| compound | space group | functional | remark | ΔHf [eV/atom] | measured |
|---|---|---|---|---|---|
| SnSeTe | P3m1 | PBE+D3(BJ) | - | -0.12 | - |
| CdNiBa₂C₆ | Fm3̄m | DFT (PBEsol) | - | 1.97 | - |
| GaB₃N₃P | Pmm2 | PBE+D3(BJ) | - | -0.35 | - |
| Rb₃NaH₄ | C2 | r2SCAN meta-GGA | - | -0.22 | - |
| PaYO₄ | I4₁/amd | r2SCAN meta-GGA | - | -4.03 | - |
| HfGe₂SiO₈ | C222 | DFT (PBE) | - | -2.23 | - |
| Mo₂SSeTe₂ | P3m1 | PBE+D3(BJ) | - | -0.52 | - |
| VTi₃O₆ | R3 | DFT (PBEsol) | - | -2.89 | - |
| Nb₅SiC₆ | P31m | DFT-LDA | - | -0.24 | - |
| spinel Rh₂CuS₄ | Fd3̄m | PET-OMat-S (machine-learned potential) | - | -0.46 | - |
| ScLuO₂I₂ | P4mm | optB88-vdW | - | -3.03 | - |
| Al₆Se₅S | Cm | MACE-MPA-0+D3(BJ) (machine-learned potential) | - | -0.70 | - |
| HfSiC₂ | Pmm2 | DFT (PBEsol) | doubtful: it includes the strain energy of another functional's geometry | 0.40 | - |
| Ti₃HfSi₄ | Pm | MS2 | doubtful: it includes the strain energy of another functional's geometry | -0.69 | - |
| ScCuCs₂I₆ | Fm3̄m | PET-MAD-S 1.6 (machine-learned potential) | - | -1.44 | - |
| BiTiLa₂O₆ | R3 | MACE-MPA-0+D3(BJ) (machine-learned potential) | - | -2.95 | - |
| PbSc₂MgO₆ | Imm2 | DFT (PBEsol) | - | -2.54 | - |
| NbLiO₃ | P4mm | DFT (PBE) | - | -2.54 | NbLiO3 (rhombohedral, R3c): formation enthalpy = -1342 kJ/mol (powder, 298 K, oxide melt solution calorimetry with thermochemical cycle) |
| ZnFe₅O₈ | F4̄3m | DFT (PBE) | - | -1.26 | - |
| Cs5NaSe3 | P-62m | PET-OMAD-S (machine-learned potential) | - | -0.97 | - |
| CdHgCl4 | C2/m | DFT-LDA | - | -1.17 | - |
| Mo₃WN₄ | P6̄m2 | r2SCAN meta-GGA | - | -0.48 | - |
| NiMgRbF₆ | Imma | PBE+U | - | -2.87 | - |
| TiMgO₃ | P4mm | r²SCAN+D3(BJ)-ATM | - | -3.01 | TiMgO3 (R-3): formation enthalpy = -1570 kJ/mol (298 K, Kubaschewski's thermochemical tables) |
| GaAl3P2Sb2 | R3m | SevenNet-l3i5 (machine-learned potential) | - | -0.30 | - |
| WRuGeSi3 | P4mm | SCAN | doubtful: it includes the strain energy of another functional's geometry | -0.16 | - |
| NbOS | Pmn21 | DFT (PBE) | doubtful: it includes the strain energy of another functional's geometry | -1.60 | - |
| AlP | R3̄m | PET-OMat-S+D3(BJ) (machine-learned potential) | - | -0.30 | AlP (F-43m): formation enthalpy = -39.3 kcal/mol (298 K) |
| Al₂Ga₂P₃Sb | Pm | MACE-MPA-0 (machine-learned potential) | - | -0.42 | - |
| ZrSi₃C₄ | P3m1 | r2SCAN meta-GGA | doubtful: it includes the strain energy of another functional's geometry | -0.18 | - |
| GaB₃P₄ | P4̄3m | DFT (PBE) | - | -0.20 | - |
| WP | P6₃mc | DFT (PBE) | doubtful: it includes the strain energy of another functional's geometry | 0.12 | - |